{"compound": "Zn4S3Se", "space_group": "P3m1", "system": "(0001) in-plane biaxial strain of -1%", "method": "GLLB-SC", "calculated VBM–CBM gap [eV]": 2.5}
{"compound": "I-gold monobromide", "method": "GW (G₀W₀@PBEsol)", "calculated VBM–CBM gap [eV]": 2.4}
{"compound": "BaPb3Al2Nb2O12", "space_group": "I4mm", "method": "PBE", "calculated VBM–CBM gap [eV]": 1.0}
{"compound": "SnSiO4", "space_group": "C2", "system": "(010) in-plane biaxial strain of +3%", "method": "HSE06@PBE", "calculated VBM–CBM gap [eV]": 4.9}
{"compound": "Ge3Si3N8", "space_group": "R3", "method": "PBE+D3(BJ)", "calculated VBM–CBM gap [eV]": 3.1}
{"compound": "AlInN2", "space_group": "Pm", "system": "Pm ordering, 56% unlike pairs", "method": "PBE0@PBE", "remark": "doubtful: the cells may differ in a second way, such as a distortion that only some of them made, so their differences needn't come from the stated change", "calculated VBM–CBM gap [eV]": 2.8, "lab value": "Al0.5In0.5N (alloy, wurtzite, P63mc): optical gap = 2.56 eV (film, sputtered on sapphire, degenerate n-type 10^20-10^21 cm-3, Burstein-Moss shifted)"}
{"compound": "YBi2", "space_group": "Cmce", "system": "under +1.8% shear between [001] and [100]", "method": "rSCAN", "calculated VBM–CBM gap [eV]": 0.0}
{"compound": "cubic SrTiO3", "space_group": "Pm-3m", "system": "on the lattice of BaTiO3", "method": "GLLB-SC", "calculated VBM–CBM gap [eV]": 3.6, "lab value": "unstrained SrTiO3 (cubic perovskite, Pm-3m): band gap = 3.2 eV"}
{"compound": "hexagonal GeSb4Te7", "space_group": "P-3m1", "system": "+2% biaxial strain in the (0001) plane", "method": "LDA", "remark": "doubtful: the gap is so narrow that the bands may be crossed or inverted", "calculated VBM–CBM gap [eV]": 0.0, "lab value": "GeSb4Te7 (amorphous): optical gap = 0.5 eV (film, optical transmission)"}
{"compound": "antiperovskite Mn3PdN", "method": "PBEsol", "remark": "not the ground state", "calculated VBM–CBM gap [eV]": 0.0}
{"compound": "zinc arsenide (Zn3As2)", "space_group": "P4_2/nmc", "system": "lattice fixed to that of Zn3P2", "method": "r²SCAN", "remark": "doubtful: a control may not isolate what it is meant to, or may not be quite as described", "calculated VBM–CBM gap [eV]": 0.3, "lab value": "unstrained Zn3As2 (I41/acd): band gap = 1.0 eV"}
{"compound": "wurtzite AlN", "space_group": "P63mc", "method": "HSE03", "calculated VBM–CBM gap [eV]": 5.3, "lab value": "band gap = 6.1 eV"}
{"compound": "Al2PAs", "space_group": "R3m", "system": "(0001) in-plane biaxial strain of +3%", "method": "PBE", "calculated VBM–CBM gap [eV]": 1.3}
{"compound": "TaNb2N3", "space_group": "C2/m", "method": "r²SCAN", "calculated VBM–CBM gap [eV]": 0.0}
{"compound": "RbAlSiO4", "space_group": "P63", "method": "HSE06@PBE", "calculated VBM–CBM gap [eV]": 6.4}
{"compound": "ZnSnPAs", "space_group": "Pmm2", "system": "uniaxial [010] strain of +0.5%", "method": "PBEsol", "calculated VBM–CBM gap [eV]": 0.0}
{"compound": "Bi4Te2Se", "space_group": "R-3m", "system": "uniaxial [1-100] strain of +0.8%", "method": "PBE+D3(BJ)", "remark": "doubtful: the gap is so narrow that the bands may be crossed or inverted", "calculated VBM–CBM gap [eV]": 0.0}
{"compound": "CuBiO2", "space_group": "Immm", "system": "-1.5% biaxial strain in the (010) plane", "method": "HSE06", "calculated VBM–CBM gap [eV]": 1.6}
{"compound": "MgZnSe2", "space_group": "Pmn2_1", "method": "HSE06@PBE", "calculated VBM–CBM gap [eV]": 2.9}
{"compound": "CuTaS3", "space_group": "Pnma", "system": "uniaxial [001] strain of -2.25%", "method": "PBE0", "remark": "doubtful: the step to a band edge, which was taken from another method's bands, may not hold here", "calculated VBM–CBM gap [eV]": 1.7, "lab value": "unstrained CuTaS3 (Pnma): band gap = 1.24 eV (photoluminescence)"}
{"compound": "MnFeGe2", "space_group": "P6/mmm", "system": "(0001) in-plane biaxial strain of +0.5%", "method": "LDA", "calculated VBM–CBM gap [eV]": 0.0}
{"compound": "In2AlAs3", "space_group": "C2221", "method": "PBE", "calculated VBM–CBM gap [eV]": 0.4}
{"compound": "Ca2VN3", "space_group": "C2/c", "system": "(001) in-plane biaxial strain of +0.75%", "method": "PBEsol", "calculated VBM–CBM gap [eV]": 1.7}
{"compound": "Ti2Mo2CN3", "space_group": "P3m1", "system": "-1.5% uniaxial strain along [0001], other dimensions held", "method": "PBE", "calculated VBM–CBM gap [eV]": 0.0}